monoclinic WMoTe4 [Cm]; rVV10; computed largest gap near E_F: 0.789 eV; computed highest occupied to lowest unoccupied eigenvalue gap: 0.789 eV
α-PbO [P4/nmm], under -1.5% of biaxial strain in the (001) plane; HSE06@PBE; computed largest gap near E_F: 1.895 eV; computed highest occupied to lowest unoccupied eigenvalue gap: 1.895 eV [expt.: unstrained PbO (tetragonal alpha-PbO (litharge), P4/nmm): band gap 1.8 eV (single crystal, reflectivity)]
orthorhombic LiHS [Ama2], neutral lithium vacancy (V(Li)), simulation box of 48 atoms; DFT (PBE); computed largest gap near E_F: 2.585 eV; computed highest occupied to lowest unoccupied eigenvalue gap: 0.735 eV
MgZnO2 [R-3m], neutral Zn-on-Mg antisite, under +2.4% of biaxial strain in the (0001) plane ({111} on the underlying cubic axes), 28-atom cell; DFT (LDA); computed largest gap near E_F: 2.036 eV; computed highest occupied to lowest unoccupied eigenvalue gap: 2.036 eV [expt.: MgZnO2 (alloy, P63mc): band gap 4.5 eV (film)]